Within PBE+D4, In4AlP5 (R3m) is found to have an isotropic shear modulus μ (Hill approximation) of 33.81 GPa, a VRH Young's modulus of 87.16 GPa, an elastic tensor component C11 of 120.7 GPa and an elastic tensor component C12 of 46.04 GPa. Within PBEsol, a neutral silicon vacancy defect (next to 3 C) in CSi3 (No. 156) (36-atom supercell, Si-rich conditions) is found to have a defect formation energy of -1.15 eV. Within PBEsol, C12Hf2Si9Ta (No. 157) (remark: doubtful) is found to have a near-Fermi-level density of states (DOS, window half-width ≈ 0.4 eV) of 0.161 states/eV per atom. GeSeSnTe (No. 160) was studied in PET-MAD-S 1.6 (machine-learned potential) (remark: doubtful: it relaxed to a cell whose proportions differ from the given one's by over 8%), where its elastic tensor component C44 equals 27.15 GPa, its VRH Poisson's ratio equals 0.228, its longitudinal wave velocity of the polycrystalline aggregate equals 2.990 km/s, its isotropic aggregate VS equals 1.776 km/s and its ΘD (elastic) equals 191.8 K. gamma-AlLiO2 was studied in SevenNet-l3i5 (machine-learned potential), where its E_form equals -2.74 eV atom⁻¹. Measurements on it find a formation enthalpy of -1190 kJ/mol, or -3.08 eV/atom (298 K, Kubaschewski's thermochemical tables). Within MACE-MPA-0 (machine-learned potential), PdPtSi (No. 119) (remark: doubtful) is found to have an isotropic shear modulus μ (Hill approximation) of 48.81 GPa, a VRH Young's modulus of 133.3 GPa, an elastic tensor component C11 of 234.2 GPa, an elastic tensor component C12 of 130.7 GPa, an elastic tensor component C44 of 46.96 GPa and a VRH Poisson's ratio of 0.365. Within PBE, ordered InP0.5Sb0.5 (No. 166) is found to have an E_form of 0.01 eV atom⁻¹. A neutral Ti vacancy (3-fold site) in MnNiTi2O6 (R3) (40-atom cell) was studied in PBE, where its net μ_spin per cell equals 8 μ_B. a rocksalt FNa(001) slab (No. 225) (13.9 Å thick layer) was studied in LDA (remark: doubtful: it includes the strain energy of another functional's geometry), where its surface energy per unit area equals 0.42 J/m^2. Germanium on the gallium site in Al2GaNP2 (No. 156) (on 1 of 4 sublattice sites) was studied in PBE+D3 (remark: doubtful), where its net μ_spin per cell equals 0.019 μ_B and its highest spin magnetic moment among all atomic sites equals 0.002 μ_B. Within PBE, tin on the palladium site (site 4 of 4) in Ba2Hg3O14Pd7 (No. 12) (on 1 of 7 sublattice sites) is found to have a lattice constant a of 11.24 angstrom, a unit-cell parameter b of 6.266 angstrom, a lattice constant c of 11.07 angstrom, a doped-site bond distance d_avg, averaged over the 4 nearest neighbours of 2.056 angstrom and a volumetric strain based on volume per atom of 2.501 %. a MoSi6W2(110) slab (No. 12) (8.5 Å thick layer) was studied in PBE, where its average nearest-neighbour interatomic distance equals 2.527 angstrom, its vertical distance between the film's topmost and bottommost nuclei equals 7.922 angstrom and its minimum nearest-neighbour distance equals 2.465 angstrom.